First-principles data

CuAlSn2O6 [R3], P = 8 GPa by DFT (r2SCAN) => lattice constant a 5.204 Å, lattice constant c 13.35 Å, density 6.746 g/cm³, mean distance to the nearest neighbour 1.944 Å, shortest distance from O to its first shell of neighbours 1.881 Å, longest distance from O to its first shell of neighbours 2.126 Å
AcF2I [P-3m1], -1.6% uniaxial strain parallel to [1-100] by r2SCAN+D3(BJ) => lattice constant a 4.308 Å, lattice constant c 11.82 Å, density 6.777 g/cm³, mean distance to the nearest neighbour 2.727 Å, shortest distance from I to its first shell of neighbours 3.407 Å, longest distance from I to its first shell of neighbours 3.590 Å
SrMgSF2 [P4mm] by DFT (r2SCAN) => lattice constant a 3.945 Å, lattice constant c 5.586 Å, density 3.476 g/cm³, mean distance to the nearest neighbour 2.227 Å
Ba2SnPbO6 [C2/m], -2% uniaxial strain parallel to [100] by hybrid DFT (HSE06) => lattice constant a 10.06 Å, lattice constant b 5.952 Å, lattice constant c 5.941 Å, density 7.914 g/cm³, mean distance to the nearest neighbour 2.195 Å, shortest distance from Ba to its first shell of neighbours 2.717 Å
PdTe [Cmcm] by DFT (PBEsol) => lattice constant a 4.151 Å, lattice constant b 7.210 Å, lattice constant c 5.617 Å, density 9.245 g/cm³, mean distance to the nearest neighbour 2.780 Å, mean distance from Pd to its 8 nearest neighbours 2.788 Å [experiment: PdTe (kotulskite, nickeline type, P63/mmc): density 9.18 g/cm³]
Ba2RuInO6 [Fm-3m], biaxially strained by +0.5% in the (111) plane by hybrid DFT (HSE06) (remark: not the ground state) => lattice constant a 8.205 Å, density 7.054 g/cm³, mean distance to the nearest neighbour 2.157 Å, shortest distance from In to its first shell of neighbours 2.154 Å, longest distance from In to its first shell of neighbours 2.154 Å, strain normal to the (111) plane -0.367 %
InSeI [C2/m] by HSE06+D3 (remark: doubtful: two programs disagree under rVV10) => lattice constant a 16.00 Å
CdS [P63mc], at 10 GPa by DFT (r2SCAN) => lattice constant a 3.987 Å, lattice constant c 45.56 Å, density 5.354 g/cm³, mean distance to the nearest neighbour 2.441 Å, mean distance from the Cd site to its 4 nearest neighbours 2.441 Å [experiment: CdS (wurtzite, zincblende) at ambient pressure: density 4.82 g/cm³ (300 K)]
Al3NAs2 [I-4m2] by DFT (r2SCAN) => lattice constant a 3.728 Å, lattice constant c 15.30 Å, density 3.825 g/cm³, mean distance to the nearest neighbour 2.214 Å, shortest distance from Al to its first shell of neighbours 2.039 Å, longest distance from Al to its first shell of neighbours 2.388 Å
V2Al3 [C2/m], -1% uniaxial strain parallel to [001] by DFT (r2SCAN) => lattice constant a 9.102 Å, lattice constant b 3.402 Å, lattice constant c 6.361 Å, density 4.253 g/cm³, mean distance to the nearest neighbour 2.602 Å, shortest distance from V to its first shell of neighbours 2.533 Å
ZrS3 [P21/m], biaxially strained by -2.4% in the (001) plane by r2SCAN+D3(BJ) => lattice constant a 5.011 Å, lattice constant b 3.546 Å, lattice constant c 9.105 Å, density 3.877 g/cm³, mean distance to the nearest neighbour 2.327 Å, shortest distance from Zr to its first shell of neighbours 2.591 Å [experiment: ZrS3 (P21/m): a = 5.124, b = 3.624, c = 8.98 Å (diffraction, on the paper's own axes); unstrained ZrS3 (monoclinic, P21/m): density 3.66 g/cm³ (298 K)]
B4CO4 [I-4] by DFT (r2SCAN) => lattice constant a 5.707 Å, lattice constant c 3.695 Å, density 3.291 g/cm³, mean distance to the nearest neighbour 1.504 Å, shortest distance from B to its first shell of neighbours 1.497 Å, longest distance from B to its first shell of neighbours 1.562 Å
Ba3Sr3As2PBr3 [Cm], biaxially strained by +3.6% in the (010) plane by DFT (r2SCAN) => lattice constant a 8.319 Å, lattice constant b 13.62 Å, lattice constant c 8.400 Å, density 4.050 g/cm³, mean distance to the nearest neighbour 3.189 Å, shortest distance from Ba to its first shell of neighbours 3.170 Å
Sc3Co6CdIn2 [C2/m] by DFT (r2SCAN) => lattice constant a 8.813 Å, lattice constant b 6.012 Å, lattice constant c 6.818 Å, density 7.898 g/cm³, mean distance to the nearest neighbour 2.657 Å, β of the conventional cell 104.8 °
Hg5SSeTe3 [R3m] by DFT (r2SCAN) => lattice constant a 4.507 Å, lattice constant c 55.19 Å, density 7.680 g/cm³, mean distance to the nearest neighbour 2.710 Å, shortest distance from S to its first shell of neighbours 2.555 Å, longest distance from S to its first shell of neighbours 2.688 Å
GaAl2As2Sb [Cm] by DFT (r2SCAN) => lattice constant a 13.68 Å, lattice constant b 4.131 Å, lattice constant c 5.833 Å, density 4.399 g/cm³, mean distance to the nearest neighbour 2.490 Å, β of the conventional cell 115.2 °
Ga3Al2N2P3 [I-4m2] by DFT (r2SCAN) => lattice constant a 3.587 Å, lattice constant c 24.95 Å, density 3.974 g/cm³, mean distance to the nearest neighbour 2.134 Å
ScInW2N6 [Pm], -3% biaxial strain in the (100) plane by hybrid DFT (HSE06) => lattice constant a 5.459 Å, lattice constant b 3.389 Å, lattice constant c 7.703 Å, density 7.390 g/cm³, mean distance to the nearest neighbour 1.900 Å, shortest distance from In to its first shell of neighbours 2.121 Å
LaHBrI [R3m], P = 0.5 GPa by HSE06+D3 => lattice constant a 4.138 Å, lattice constant c 22.19 Å, density 5.250 g/cm³, mean distance to the nearest neighbour 2.762 Å, shortest distance from La to its first shell of neighbours 2.389 Å, longest distance from La to its first shell of neighbours 2.389 Å
HfZrPtS6 [P3m1], +0.75% biaxial strain in the (0001) plane by r2SCAN+D3(BJ) => lattice constant a 3.636 Å, lattice constant c 16.83 Å, density 5.666 g/cm³, mean distance to the nearest neighbour 2.502 Å, shortest distance from Hf to its first shell of neighbours 2.541 Å, longest distance from Hf to its first shell of neighbours 2.542 Å
Al2BP3 [I-4m2] by DFT (r2SCAN) => lattice constant a 3.609 Å, lattice constant c 16.01 Å, density 2.512 g/cm³, mean distance to the nearest neighbour 2.208 Å
Be2Cd3STe4 [Imm2] by DFT (r2SCAN) => lattice constant a 4.245 Å, lattice constant b 21.19 Å, lattice constant c 6.112 Å, density 5.425 g/cm³, mean distance to the nearest neighbour 2.456 Å, shortest distance from Cd to its first shell of neighbours 2.627 Å
NbVO5 [P4/nmm], P = 6 GPa by hybrid DFT (HSE06) => lattice constant a 6.667 Å, lattice constant c 3.985 Å, density 4.196 g/cm³, mean distance to the nearest neighbour 1.705 Å, shortest distance from Nb to its first shell of neighbours 1.758 Å, longest distance from Nb to its first shell of neighbours 1.969 Å
Cd2Hg2ZnTe5 [Imm2] by DFT (r2SCAN) => lattice constant a 4.568 Å, lattice constant b 4.572 Å, lattice constant c 32.49 Å, density 6.507 g/cm³, mean distance to the nearest neighbour 2.788 Å